Ni2AuSn4 (R-3m), +3.6% biaxial strain in the (11-20) plane by DFT (r2SCAN) => lattice constant c 27.57 Å, density 9.140 g/cm³, mean distance to the nearest neighbour 2.660 Å, shortest distance from Au to its first shell of neighbours 2.743 Å, longest distance from Au to its first shell of neighbours 2.918 Å, strain normal to the (11-20) plane -3.306 %
stannic sulfide (R-3m), -2.4% uniaxial strain along [1-100] by HSE06+D3 => lattice constant c 18.59 Å, density 4.325 g/cm³, mean distance to the nearest neighbour 2.525 Å, shortest distance from S to its first shell of neighbours 2.525 Å, longest distance from S to its first shell of neighbours 2.561 Å, mean transverse strain 0.621 % [measured: unstrained SnS2 (α): density 4.5 g/cm³]
AgCdHgBSe4 (I-4), +3% uniaxial strain along [100] by hybrid DFT (HSE06) => lattice constant c 11.38 Å, density 6.423 g/cm³, mean distance to the nearest neighbour 2.302 Å, shortest distance from Cd to its first shell of neighbours 2.655 Å, longest distance from Cd to its first shell of neighbours 2.657 Å, mean transverse strain -1.135 %
KMn4As3 (P4/mmm) by DFT (r2SCAN) (remark: doubtful) => lattice constant c 9.909 Å
lithium hexafluorostannate (P321), -1% biaxial strain in the (10-10) plane by DFT (r2SCAN) => lattice constant c 4.589 Å
tetragonal dimolybdenum boride (I4/mcm), -3% biaxial strain in the (100) plane by DFT (r2SCAN) => lattice constant c 4.615 Å, density 9.530 g/cm³, mean distance to the nearest neighbour 2.328 Å, shortest distance from Mo to its first shell of neighbours 2.338 Å, longest distance from Mo to its first shell of neighbours 3.016 Å, strain normal to the (100) plane 2.702 % [measured: unstrained Mo2B (I4/mcm): density 9.31 g/cm³ (X-ray density); unstrained Mo2B (tetragonal, I4/mcm): c = 4.735 Å]
BaAg2Ge2 (I4/mmm), +2.4% uniaxial strain along [100] by DFT (r2SCAN) => lattice constant c 10.60 Å, density 7.125 g/cm³, mean distance to the nearest neighbour 2.785 Å, shortest distance from Ge to its first shell of neighbours 2.501 Å, longest distance from Ge to its first shell of neighbours 2.754 Å, mean transverse strain -0.590 % [measured: unstrained BaAg2Ge2 (I4/mmm): a = 4.58, c = 10.69 Å (diffraction)]
iron diindium tetrasulfide (I-4), -1.5% biaxial strain in the (110) plane by DFT (r2SCAN) => lattice constant c 10.83 Å, density 4.105 g/cm³, mean distance to the nearest neighbour 2.369 Å, shortest distance from Fe to its first shell of neighbours 2.325 Å, longest distance from Fe to its first shell of neighbours 2.332 Å, strain normal to the (110) plane 0.830 % [measured: unstrained FeIn2S4 (indite, Fd-3m): density 4.67 g/cm³]
SrPtCl6 (R-3m) by r2SCAN+D3(BJ) => lattice constant c 7.577 Å, density 4.006 g/cm³, mean distance to the nearest neighbour 2.413 Å
Ba2LaRuO6 (R-3), -1.6% uniaxial strain along [1-100] by hybrid DFT (HSE06) => lattice constant c 14.86 Å, density 6.544 g/cm³, mean distance to the nearest neighbour 2.152 Å, shortest distance from O to its first shell of neighbours 1.949 Å, longest distance from O to its first shell of neighbours 1.951 Å, mean transverse strain 0.754 %
Ta2B (I4/mcm), -1.5% uniaxial strain along [100] by DFT (r2SCAN) => lattice constant c 4.894 Å, density 15.29 g/cm³, mean distance to the nearest neighbour 2.455 Å, shortest distance from Ta to its first shell of neighbours 2.459 Å, longest distance from Ta to its first shell of neighbours 3.122 Å, mean transverse strain 0.313 % [measured: unstrained Ta2B (CuAl2 type, I4/mcm): a = 5.778, c = 4.864 Å (X-ray diffraction); unstrained Ta2B (tetragonal, I4/mcm): density 15.21 g/cm³ (theoretical density from lattice)]
TiRhCu2 (I4/mmm), +3% uniaxial strain along [100] by DFT (r2SCAN) => lattice constant c 8.095 Å, density 8.802 g/cm³, mean distance to the nearest neighbour 2.546 Å, shortest distance from Cu to its first shell of neighbours 2.546 Å, longest distance from Cu to its first shell of neighbours 2.740 Å, mean transverse strain -1.167 %
Cs2InCl5 (P4/mmm), -1% uniaxial strain along [100] by hybrid DFT (HSE06) => lattice constant c 5.215 Å, density 3.127 g/cm³, mean distance to the nearest neighbour 2.814 Å, shortest distance from In to its first shell of neighbours 2.487 Å, longest distance from In to its first shell of neighbours 2.607 Å, mean transverse strain 0.104 %
Ca3Ga2O6 (I4/mmm), -2% uniaxial strain along [100] by DFT (r2SCAN) => lattice constant c 19.08 Å, density 4.362 g/cm³, mean distance to the nearest neighbour 2.007 Å, shortest distance from O to its first shell of neighbours 1.861 Å, longest distance from O to its first shell of neighbours 1.947 Å, mean transverse strain 0.946 %
Au9InSn2 (P-6m2), +3% biaxial strain in the (0001) plane by DFT (r2SCAN) (remark: doubtful: two programs disagree under PBEsol) => lattice constant c 21.38 Å
WNi8 (I4/mmm), -2.4% uniaxial strain along [100] by DFT (r2SCAN) => lattice constant c 3.593 Å, density 11.14 g/cm³, mean distance to the nearest neighbour 2.418 Å, shortest distance from W to its first shell of neighbours 2.437 Å, longest distance from W to its first shell of neighbours 2.504 Å, mean transverse strain 0.739 %